Simulation summary

vdW-DF predicts that antifluorite Li2Te has a volume of 24.6 Å³/atom. Experiment gives it a volume of 22.93 Å³/atom (diffraction).